DFT results

crystal & space group & case & theory & remark & result & experimental value \\
\hline
Cd4ZnHgSe2Te4 & P3m1 & - & PET-OMAD-S (machine-learned potential) & - & lowest optical phonon at the zone centre (negative if imaginary) 16.16 cm⁻¹ & - \\
Ta3NbC4 & Cmmm & -3% uniaxial strain along [001] & PET-OMat-S (machine-learned potential) & - & energy relative to the unstrained cell 13.25 meV/atom; uniaxial stress, positive in tension -12.99 GPa & - \\
GeSe & - & sheet, +1.5% biaxial strain in its plane & PBEsol & - & lowest optical phonon at the zone centre (negative if imaginary) 70.79 cm⁻¹ & - \\
Sc6Ni7Ga16 & Fm-3m & - & PBE & - & volume 15 Å³/atom & - \\
In2AuGaP4 & Pmm2 & +1.2% biaxial strain in the (100) plane & PBEsol & - & volume 23 Å³/atom & - \\
W₃SnSe₅Te₃ & Pm & uniaxial [010] strain of -1.5% & vdW-DF2 & - & density of states within about 0.4 eV of the Fermi level 0.282 states/eV per atom & - \\
trigonal Mg₃Bi₂ & - & - & PBE & - & volume 29 Å³/atom & - \\
Hg₂SSe & P3m1 & - & Stillinger-Weber (force field) & - & shear modulus (Hill average) 21.28 GPa; Young's modulus (Hill average) 57.04 GPa; elastic constant C11 89.76 GPa; elastic constant C12 46.86 GPa; elastic constant C13 42.13 GPa; elastic constant C33 93.52 GPa & - \\
BaTe₂ & I4/mcm & +1% (001) biaxial strain & r²SCAN & without LO-TO splitting & highest zone-center phonon frequency 178 cm-1 & - \\
Mg₄ZrSnO₈ & F4̄3m & - & MACE-MPA-0 (machine-learned potential) & without LO-TO splitting & highest zone-center phonon frequency 716 cm-1 & - \\
HfRuP & P-62m & -3% biaxial strain in the (11-20) plane & PBEsol & - & lattice constant a 6.273 Å; lattice constant c 3.631 Å; density 12.15 g/cm³; mean distance to the nearest neighbour 2.463 Å; shortest distance from Hf to its first shell of neighbours 2.599 Å; longest distance from Hf to its first shell of neighbours 3.411 Å & unstrained HfRuP (P-62m): a = 6.414, c = 3.753 Å (powder X-ray diffraction) \\
rock-salt ScN & - & fixed HfN cell & rev-vdW-DF2 & - & bulk modulus 196 GPa & ScN (Fm-3m): bulk modulus = 221 GPa (powder, synchrotron XRD in a diamond anvil cell to 53.9 GPa) \\
rock-salt CsCl & Fm-3m & - & PET-MAD-S 1.6 (machine-learned potential) & - & volume 43 Å³/atom & volume = 43.24 Å³/atom (diffraction) \\
Ba₂YGaTe₅ & Cmc2₁ & uniaxial [001] strain of -1.2% & LDA & - & volume 33 Å³/atom & unstrained Ba2YGaTe5 (Cmc21): volume = 34.73 Å³/atom (153 K, diffraction) \\
Ag₂CuSn & P6̄m2 & under 12 GPa & LDA & - & computed band gap 0.0 eV & - \\
Ag2ClF & P4/mmm & - & r²SCAN & - & density 6.206 g/cm³; mean distance to the nearest neighbour 2.544 Å; lattice constant a 3.769 Å; lattice constant c 5.089 Å; mean distance from the Ag site to its 6 nearest neighbours 2.625 Å & - \\
PbSrTa₂O₆ & P4/mmm & +0.75% (110) biaxial strain & r²SCAN & - & strain normal to the (110) plane -0.837 % & - \\
GeSiCSn & Pmm2 & - & MS2 & doubtful: it includes the strain energy of another functional's geometry & formation energy 0.4 eV/atom & - \\
WHfTe₄ & - & two-dimensional (2D) nanosheet, isotropic in-plane strain of +1.5% & PBE & - & lowest optical phonon at the zone centre (negative if imaginary) 55.54 cm⁻¹ & - \\
GeC & R3̄m & fixed SiC cell & PBE & - & bulk modulus 257 GPa & - \\
CdSnO₃ & C2/m & uniaxial [010] strain of +2.4% & MACE-MPA-0 (machine-learned potential) & - & volume 14 Å³/atom & - \\
Rh3Ge & Pm-3m & on the lattice of Pd3Ge & PBE & - & computed band gap 0.0 eV & - \\
Si3P4 & I-43d & - & PBE & - & formation energy 0.0 eV/atom & - \\
Mg₆CdZnO₈ & P2/m & +1% (010) biaxial strain & r²SCAN & - & energy relative to the unstrained cell 2.029 meV/atom; mean in-plane stress, positive in tension 3.540 GPa & - \\